First-principles data

Experimentally, Si2N2O (Cmc21) at ambient pressure has a volume of 11.76 Å³/atom (diffraction). With PET-OMat-S (machine-learned potential), we obtain for Si2N2O (Cmc21) (at 1.5 GPa) a mean atomic volume of 12.0 Å^3/atom.